According to HSE06, sulvanite-type copper niobium sulfide has a calculated E_gap of 2.6 eV. According to r2SCAN, YKO₂ in R3̄m has a magnetization M of 0.0 μB/atom. According to r2SCAN, CaKP in P4/nmm has an atomic volume of 31 A^3/atom. At the r2SCAN level, InCd₂CuS₄ in I4̄2m shows a bulk modulus of 66 GPa. At the r2SCAN level, CoNdSi₃ in I4mm shows a fully quasi-harmonic mean linear thermal expansivity at T = 300 K computed with r2SCAN of 11.1 ppm/°C and a percentage of the positive CTE contribution offset by negative-Grüneisen modes at 300 K (r2SCAN) of 0.00 %. At the HSE06 level, MoHf₂O₆ in Pbcn shows a highest magnetic moment on any atom of 1.09 μB, a magnetic polarization J of 0.22 T and an E(lowest non-FM order) − E(FM) of 0.0 meV per magnetic atom. At the an optimally tuned hybrid (PBE-based, with a spin-orbit correction) level, ordered CdGeAs₁.₅P₀.₅ in C2 shows a calculated difference between the minimum direct gap and the fundamental gap with the optimally tuned hybrid functional of 0.00 eV. At the DD-RSH-CAM with spin-orbit coupling level, BeCdSn2As4 in I-4 shows a calculated E_gap of 0.7 eV. According to PBEsol+DMFT at 600 K with a fixed double counting, Fe₂Ba₃O₆ in Cmce (double counting: fixed, bands: pbesol, kelvin: 600) has a magnetic-ion contribution to the states at the poorer edge of the DMFT gap (0 if there is no gap or a wide band sets it) of 31 %. At the HSE06 level, Cs2RuO4 in Pnma shows a calculated minimum direct band gap of 2.68 eV. According to r2SCAN, a (101) slab of LaTl₂Br₅ in Pnma has a surface formation energy of 0.1 J m⁻². According to HSE06, SnCrLiO₄ in Imma has a calculated minimum direct band gap of 4.39 eV, a density of 5.13 g/cm3 and an E_hull (compound itself excluded from the hull) of 23 meV per atom. According to r2SCAN, Ga₂V₅C₃ in R3̄m has a density of 6.38 g/cm3, an E_hull (compound itself excluded from the hull) of -1 meV per atom, a cohesion energy of 5.78 eV per atom and a DOS at E_F of 0.51 per eV per atom. At the r²SCAN+U level, Fe₂Sr₃O₅ in Immm shows an enthalpy of formation of -2.5 eV per atom. At the derived from r²SCAN and from the RPA on formation and cohesion (on r²SCAN's orbitals) level, CaGeTe2 in Pm shows a discrepancy in energy of formation between the random-phase approximation and the exchange-correlation functional of 0.049 eV per atom. At the r2SCAN level, SnIn₂ZnP₄ in I4̄2m shows a high-frequency dielectric constant ε_∞ (r2SCAN) of 10.07. According to r2SCAN, InGd₃O₆ in Ia3̄ has a highest magnetic moment on any atom of 6.85 μB, a magnetic polarization J of 0.00 T and an E(lowest non-FM order) − E(FM) of -5 meV per magnetic atom. At the r²SCAN+rVV10 level, Li5AsSe4Cl2 in Amm2 shows a shear elastic modulus of 16 GPa and a Young's modulus of elasticity of 41 GPa. According to r2SCAN, a (031) slab of NiFe₂B in Pnma has a workfunction of 4.8 eV. In experiments on BiNbO4 (Pnna), the volume is 13.83 Å³/atom (diffraction). At the r2SCAN level, bismuth niobate in Pnna shows an atomic volume of 14 A^3/atom. At the PBEsol+DMFT at 600 K with a fixed double counting, paramagnetic level, CoFe₄V in P4/mmm shows a calculated paramagnetic-phase band gap from dynamical mean-field theory of 0.0 eV, a maximum instantaneous local moment along a single axis (DMFT) of 2.64 μB and a max. long-lived local moment m_z (DMFT, PM phase) of 2.34 μB. According to r²SCAN+U, Ti₂HfO₆ in C2/m has a shear elastic modulus of 78 GPa and a Young's modulus of elasticity of 203 GPa. According to r2SCAN, Ni₄MnHf in F4̄3m has a calculated E_gap of 0.0 eV. At the r2SCAN level, the (01-1) surface of Ti2Ta3W in P-1 shows a surface formation energy of 2.5 J m⁻².